SeOF2 (Pca21), at 8 GPa by r2SCAN+D3(BJ) -> a 5.103 Å, b lattice parameter 6.899 Å, c lattice constant 5.645 Å, density 4.443 g/cm^3, mean NN distance 1.686 Å, d_min(F–first shell) 1.724 Å [measured: SeOF2 (Pca21): a = 5.65, b = 7.46, c = 6.24 Å (diffraction, on the paper's own axes)]
monoclinic TaNO (C2/m), -2.4% isotropic strain within the (001) plane by CHGNet 0.3.0+D3(BJ) (machine-learned potential) -> elastic strain energy 17.74 meV atom⁻¹, direction-averaged in-plane stress σip (positive for tension) -9.126 GPa
orthorhombic LiTlCl2 (Cmcm), -3% isotropic strain within the (010) plane by r2SCAN meta-GGA -> a 3.916 Å, b lattice parameter 14.80 Å, c lattice constant 6.888 Å, density 4.696 g/cm^3, mean NN distance 2.560 Å, d_min(Tl–first shell) 3.236 Å
Y2N (R-3m) by r2SCAN+D3(BJ) -> lowest q = 0 optical phonon frequency ν_opt (minus sign if imaginary) 33.68 cm^-1
orthorhombic GePb3C3Sn (Amm2) by HSE06 hybrid DFT -> N(E) within ~0.2 eV of EF 0.090 states/eV per atom
tetragonal Nb3P2 (P4/mbm) by optB88-vdW -> N(E) within ~0.2 eV of EF 0.646 states/eV per atom
orthorhombic Mg2Cd3S5 (Imm2) by DFT (PBEsol) -> total (electronic + ionic) dielectric constant 8.3
orthorhombic TiAuZnSn (Pmmm) by PET-OMAD-S (machine-learned potential) -> modulus of rigidity (Hill average) 44.91 GPa, Young's modulus (Voigt–Reuss–Hill average) 119.1 GPa, Hill-averaged Poisson ratio 0.326, longitudinal wave speed cL in a polycrystal 4.076 km s⁻¹, speed of sound (shear waves, polycrystal) 2.071 km s⁻¹, elastic-constant Debye temperature TD 268.7 K
cubic ScMnNiPt (F-43m) by MACE-MPA-0 (machine-learned potential) -> modulus of rigidity (Hill average) 26.16 GPa, Young's modulus (Voigt–Reuss–Hill average) 73.85 GPa, elastic tensor component C11 146.9 GPa, elastic tensor component C12 134.9 GPa, elastic tensor component C44 61.41 GPa, Hill-averaged Poisson ratio 0.411
AuIn4AlTe8 (P-42m) by mBEEF (remark: doubtful) -> directionally averaged hole effective mass (harmonic mean) 0.804 m_e
tetragonal RbZnP (P4/nmm) by DFT (PBEsol) (remark: doubtful: the k-mesh, or the interpolation on it, may be too coarse) -> lowest q = 0 optical phonon frequency ν_opt (minus sign if imaginary) 44.16 cm^-1
monoclinic TiZrSnS6 (Cm), -0.8% isotropic strain within the (001) plane by r2SCAN+D3(BJ) -> longest Sn bond length in the first coordination shell 2.651 Å, εzz (z normal to the (001) plane) 0.517 %
open-framework Si (Si24) (Cmcm) by BEEF-vdW -> lowest q = 0 optical phonon frequency ν_opt (minus sign if imaginary) 54.80 cm^-1
Rh2CuAl (Fm-3m) by rMS-RPBEl -> atomic volume 13.0 Å3/atom
Ca2LaSc (P4mm) by HSE06 hybrid DFT -> elastic tensor component C44 19.55 GPa, Hill-averaged Poisson ratio 0.239, longitudinal wave speed cL in a polycrystal 3.884 km s⁻¹, speed of sound (shear waves, polycrystal) 2.275 km s⁻¹, elastic-constant Debye temperature TD 224.4 K
monoclinic Sr2WO5 (C2/c), +1.2% isotropic strain within the (001) plane by DFT (PBEsol) -> atomic volume 14.8 Å3/atom